Computed values

## Ni4FeY (P-6m2)
DFT-r2SCAN results
magnetic moment: 0.71 Bohr magnetons per atom
experimental value: Ni4FeY (alloy, P6/mmm): saturation moment per atom = 0.6667 μB (4 K, magnetometry up to 21 kOe)

## NbVO4 (I-4m2)
DFT-r2SCAN results
magnetic moment: 0.33 Bohr magnetons per atom

## 2H-BaMnO3 (P63/mmc)
DFT-PBEsol results
magnetic moment: 0.60 Bohr magnetons per atom

## CdO, (001) film, about 12 Å thick, with Fe for the outermost Cd
DFT-PBEsol results
magnetic moment: 0.83 Bohr magnetons per atom

## TiO2, (110) slab, about 10 Å thick, with Se for the outermost O
DFT (LDA) results
magnetic moment: 0.02 Bohr magnetons per atom

## TiNi4SiO8 (F-43m)
DFT-HSE06 results
magnetic moment: 0.57 Bohr magnetons per atom

## SnVS4 (P2/m)
DFT (LDA) results
magnetic moment: 0.10 Bohr magnetons per atom

## L10 PtCo
DFT-PBE results
magnetic moment: 1.14 Bohr magnetons per atom
experimental value: net moment = 1.2 μB/atom

## Co3Ta, (0001) slab, about 10 Å thick
DFT-r2SCAN results
magnetic moment: 0.56 Bohr magnetons per atom

## Fe4Cr (C2/m), (100) surface plane, 11.4 Å film
DFT-PBEsol results
magnetic moment: 1.70 Bohr magnetons per atom

## Fe, (001) film, about 7 Å thick
RPBE results
magnetic moment: 2.73 Bohr magnetons per atom

## GaGdO3 (R3c)
DFT (LDA) results
magnetic moment: 1.40 Bohr magnetons per atom